According to GGA-PBEsol, MgCuAl4O8 [F-43m] has a unit-cell parameter a of 8.097 Å.

According to optB88-vdW, the neutral Va_{Au} defect in tetragonal In4Au [I4/mmm] (25-atom simulation cell, In-rich chemical potentials) (remark: doubtful: it includes the strain energy of another functional's geometry) has a formation energy of -0.17 eV.

At the r2SCAN+D4 level, a sheet of monoclinic ordered Mg0.5Cd0.5I2 [C2/m] (1 layer thick) shows a cleavage energy Ecl of 0.15 J/m2.

According to GGA-PBEsol, monoclinic ordered In0.5Ga0.5Sb [Cm] has a DOS near EF (about ±0.2 eV) of 0.411 states/eV per atom.

At the PBE+D3(BJ) level, the neutral Pb_{Hg} defect in rhombohedral HgPbSTe [R3m] (vs. pure elements, 32 atoms/cell) (remark: doubtful: it includes the strain energy of another functional's geometry) shows a formation energy of -0.07 eV.

According to HSE, the (0 0 1) surface plane of cubic CoSbS [P213] (film 8.8 angstroms in thickness) (remark: doubtful: the step to a band edge, which was taken from another method's bands, may not hold here) has an electron affinity χ of 4.30 eV.

At the GGA-PBEsol level, rhombohedral ZrHfCN [R3m] shows a unit-cell parameter a of 3.242 Å, a unit cell dimension c of 15.89 Å, a crystallographic density Dx of 10.18 g/cm^3, an average distance from each atom to its closest neighbor of 2.282 Å and a closest atom–atom distance of 2.273 Å.

At the r²SCAN level, the (11-20) surface plane of trigonal PtRb2C2 [P-3m1] (film 5.5 angstroms in thickness) shows an IP of 1.03 eV.

According to HSE06@PBE, the (0 1 0) surface plane of monoclinic ordered AlP0.5Sb0.5 [Cm] (film 6.2 angstroms in thickness) (remark: doubtful: the step to a band edge, which was taken from another method's bands, may not hold here) has an IP of 5.62 eV.

According to HSE06+D3(BJ), orthorhombic LiGe2N3 [Cmc21] has a calculated Eg^dir of 4.418 eV. In experiments on LiGe2N3 (Cmc21), the band gap is 4.16 eV.

According to SevenNet-0+D3(BJ) (machine-learned potential), Hf2ZrS2Se4 [Cm] (remark: without LO-TO splitting) has a highest optical phonon frequency at Γ of 295 1/cm.

According to GGA-PBEsol, cubic Th3Na [Pm-3m] has a formation energy of 0.42 eV atom⁻¹.

According to PBE+D3, a sheet of monoclinic AlCl3 [C2/m] (N = 2 layers) has an electron affinity χ of 2.48 eV.

At the r²SCAN level, a sheet of CdI2-type NiO2 (N = 2 layers) (remark: doubtful) shows a hole effective mass (harmonic mean over directions) of 3.017 m_e.

At the WC level, the (10-10) surface plane of hcp Al [P63/mmc] (film 4.9 angstroms in thickness) (remark: doubtful: it includes the strain energy of another functional's geometry) shows a surface energy γ of 0.86 J/m2. In experiments on Al (Fm-3m), the mean surface energy is 0.98 J/m² (solid-vapor surface).

At the PET-OMat-S (machine-learned potential) level, tetragonal ordered NaBr0.5Cl0.5 [P4/mmm] shows an elastic Debye temperature θD of 247.7 K.

According to EAM (force field), the (1 0 0) surface plane of monoclinic ordered W0.4Mo0.6 [C2/m] (film 6.4 angstroms in thickness) has a surface energy γ of 2.54 J/m2.

According to PET-OMAD-S (machine-learned potential), triclinic WNbTa2O8 [P-1] (remark: doubtful: the cell and its end members may not have kept one structure) has a formation energy referenced to the C2/m phases of Nb3WO8 and Ta3WO8 of -5.093 meV atom⁻¹.

According to HSE03, the (11-20) surface of Tl3Br2I [P-6m2] (9.1 Å film) has a calculated Eg^dir of 2.861 eV.

At the TPSS level, the (0 1 0) surface plane of orthorhombic ordered Hf0.5Ti0.5O2 [P21212] (film 10.1 angstroms in thickness) shows an electron affinity χ of 3.77 eV.

At the r²SCAN level, a neutral Al vacancy (site 4 of 4) in InAl4Sb5 [P1] (30-atom cell) shows a calculated electronic gap between occupied and empty levels of 0.000 eV.

At the LDA level, the (100) surface of NbAs [I41md] (8.6 Å film) (remark: doubtful: it includes the strain energy of another functional's geometry) shows a surface energy γ of 2.68 J/m2.

According to GGA-PBEsol, the (10-10) surface of 2H-SiC [P63mc] (13.3 Å film, hydrogen-capped) has an excess energy per unit surface area vs. the bulk and free H2 molecules of 0.011 J/m2.

At the r²SCAN level, a sheet of monoclinic NiPS3 [C2/m] (N = 2 layers) (remark: not the ground state) shows an electron affinity χ of 4.89 eV.

At the PBE+D3 level, the (10-10) surface of KBiS2 [R-3m] (7.2 Å film) shows an electron affinity χ of 4.13 eV.

According to LDA, the (1 1 1) surface plane of awaruite (FeNi3) (film 4.1 angstroms in thickness) has a magnetization M of 1.16 μB/atom.

At the r²SCAN level, the neutral Va_{P} defect (site 3 of 6) in monoclinic ordered Ga0.5Al0.5P [Cm] (vs. pure elements, 36 atoms/cell) shows a formation energy of 4.47 eV.

At the GGA-PBEsol level, zircon-type BNbO4 shows a formation energy of -2.72 eV atom⁻¹.

At the GGA-PBE level, MnNiAgGa [P4mm] shows a DOS near EF (about ±0.2 eV) of 0.610 states/eV per atom, an average vF of 3.645 10⁵ m/s, a spin polarization near the Fermi level of -31.03 % and a highest spin moment of any atom of 3.307 Bohr magnetons.

According to GGA-PBE, the (1 1 0) surface plane of tetragonal Cr2Nb2CN [P4mm] (film 8.5 angstroms in thickness) (remark: doubtful) has a DOS near EF (about ±0.2 eV) of 0.610 states/eV per atom.

According to PW91, the (10-11) surface of GeSb2Te4 [R-3m] (11.0 Å film) (remark: doubtful) has a DOS near EF (about ±0.2 eV) of 0.293 states/eV per atom.

At the HSE06@PBE level, the (1 0 0) surface plane of R-Nb2O5 [C2/m] (film 12.9 angstroms in thickness) shows a calculated Eg of 3.38 eV. Measurements on bulk Nb2O5 (phase not stated) find a band gap of 3.4 eV (approximate).